Simulation summary

* S in Cmme, at 0.5 GPa: PET-OMat-S+D3(BJ) (machine-learned potential) (remark: doubtful: it relaxed to a cell whose proportions differ from the given one's by over 8%) volume 22.0 Å³ per atom [experiment: S (Fddd) at ambient pressure: volume 25.76 Å³/atom (298 K, diffraction)]
* Sc3Ir2Ag in Cmmm, on the lattice of Sc3Ir2Cu: r2SCAN density of states within about 0.2 eV of the Fermi level 0.471 states/eV per atom, Drude plasma energy (mean over directions) 5.142 eV, resistivity times mean free path, ρλ (mean over directions) 11.50 10⁻¹⁶ Ω m²
* KNa2Sc3Se6 in Cm: r2SCAN hole mass (harmonic mean over directions) 0.448 m_e, highest zone-centre vibration of the computed cell 291.6 cm⁻¹, energy of mixing from KScSe2 and NaScSe2 in the R3m structure 12.25 meV/atom
* BiSbSe2Te in P21/m, #11, at 2 GPa: HSE06+D3(BJ) theoretical smallest direct gap 0.635 eV [experiment: BiSbSe2Te (tetradymite solid solution, R-3m) at ambient pressure: band gap 0.3 eV (77 K, scanning tunneling spectroscopy)]